Computed values

When F6OsPb in R-3 is calculated with PBEsol, the net magnetization is 0.2 μB per atom.
We ran BEEF-vdW on CsRb5Au2Br4 in C2/m (-1.5% biaxial strain in the (001) plane, other dimensions held) and found that its total energy per atom referenced to zero strain is 1.776 meV atom⁻¹ and its average in-plane normal stress (+ tensile, − compressive) is -0.369 GPa.
We ran LAK on MgPbCdZnTe4 in P2/m (remark: doubtful: the gap is so narrow that the bands may be crossed or inverted) and found that its theoretical energy gap is 0.1 eV.
When NiTi2V3 in R-3m is calculated with vdW-DF2, the atomic volume is 15 Å3/atom.
When RbBrCl2 in R-3m (on the lattice of CsBrCl2) is calculated with PBE0, the theoretical minimum direct band gap is 4.785 eV.
When Sn3Ge2Si3 in P3m1 is calculated with HISS, the Debye temperature from elastic constants is 334.6 K.
When Gd2Co2Si5Ge in Amm2 is calculated with r2SCAN, the net magnetization is 1.4 μB per atom.
We ran MS1 on Ni3Y2Zn in R-3m and found that its density of states within about 0.2 eV of the Fermi energy is 0.659 states/eV per atom.
When Zn4SeTe3 in Pmm2 is calculated with r2SCAN (remark: without LO-TO splitting), the highest phonon wavenumber at q = 0 (without LO–TO splitting) is 204 cm-1.
We ran HSE06 on IrRhW2 in P4/mmm (remark: doubtful: it includes the strain energy of another functional's geometry) and found that its heat of formation is -0.3 eV per atom.
When MgIn2Se2Te2 in C2 is calculated with AM05, the conduction-band effective mass is 0.15 m₀.
When ZrPtO4 in I41md is calculated with LDA, the hole effective mass (harmonic mean over directions) is 1.503 m₀.
When Ba2LiOSb in P4/mmm is calculated with r2SCAN, the heat of formation is -1.7 eV per atom.
When In2Al5As4P3 in R3m is calculated with PBE0+SOC, the theoretical minimum direct band gap is 2.471 eV.
When AsCdInS in R3m (-0.75% uniaxial strain along [0001]) is calculated with HSE06, the theoretical minimum direct band gap is 0.922 eV, the total energy per atom referenced to zero strain is 0.465 meV atom⁻¹ and the uniaxial stress σ (positive in tension) is -0.638 GPa.
We ran SevenNet-0 (machine-learned potential) on chalcopyrite zinc germanium phosphide in I-42d (+1% biaxial strain in the (110) plane, other dimensions held) and found that its lowest optical phonon frequency at Γ (imaginary shown as negative) is 89.40 cm-1.
We ran SG4 on ordered Ga0.5Al0.5N in P-4m2 (at 5 GPa) and found that its atomic volume is 11 Å3/atom.
When In6AlSb7 in R3m is calculated with PBEsol, the single-crystal elastic constant C44 is 19.03 GPa, the Poisson's ratio from the Hill-averaged bulk and shear moduli is 0.291, the Vickers hardness predicted by an empirical model is 3.227 GPa, the longitudinal wave velocity of the polycrystalline aggregate is 3.628 km/s, the polycrystalline transverse sound velocity is 1.971 km/s and the Debye temperature from elastic constants is 202.5 K.
We ran HSE06 on BiGaOSc2 in P4/mmm and found that its density of states within about 0.4 eV of the Fermi energy is 0.497 states/eV per atom and its maximum phonon frequency at Γ (simulation cell) is 458.9 cm-1.
We ran PET-OMat-S (machine-learned potential) on IrCuSn4 in P4/mmm and found that its heat of formation is -0.1 eV per atom.
We ran PBEsol on Hf2SiGeO8 in C222 and found that its Debye temperature from elastic constants is 456.1 K.
When Hf2Mo in Cmcm (+2% uniaxial strain along [010], other dimensions held) is calculated with optB86b-vdW, the density of states within about 0.2 eV of the Fermi energy is 1.167 states/eV per atom.
When FeOCl-type hafnium nitride chloride is calculated with r²SCAN+D3(BJ), the lowest optical phonon frequency at Γ (imaginary shown as negative) is 90.84 cm-1, the directionally averaged lattice thermal conductivity κL at room temperature is 15.35 W/(m·K) and the directionally averaged lattice thermal conductivity at room temperature without isotope scattering is 15.72 W/(m·K).
We ran PBEsol on B4TaV in P6/mmm (1 + 1 superlattice) and found that its atomic volume is 8 Å3/atom.
We ran r2SCAN on B19 PtV in Pmma and found that its heat of formation is -0.6 eV per atom.
We ran HSE06 on AlBInP3 in Cm (+2.4% uniaxial strain along [010], other dimensions held) and found that its theoretical minimum direct band gap is 1.478 eV.
When α-zinc orthovanadate is calculated with N12, the heat of formation is -1.9 eV per atom.
We ran PET-MAD-S 1.6 (machine-learned potential) on Sr5MgO6 in C2/m and found that its lowest optical phonon frequency at Γ (imaginary shown as negative) is -88.88 cm-1.
We ran SCAN+rVV10 on SSe3Si4Zr4 in I4mm and found that its atomic volume is 18 Å3/atom.
We ran HSE06 on BaNiP2V in I-4m2 (+0.8% biaxial strain in the (110) plane) and found that its theoretical energy gap is 0.0 eV.
Experiment gives In0.5Ga0.5N (alloy, wurtzite, P63mc) a band gap of 1.75 eV (film, 295 K, optical absorption). We ran optB88-vdW on ordered In0.5Ga0.5N in P-4m2 (+2% biaxial strain in the (100) plane) and found that its theoretical minimum direct band gap is 0.167 eV.
When InNi2 in Fd-3m is calculated with BEEF-vdW, the heat of formation is 0.0 eV per atom.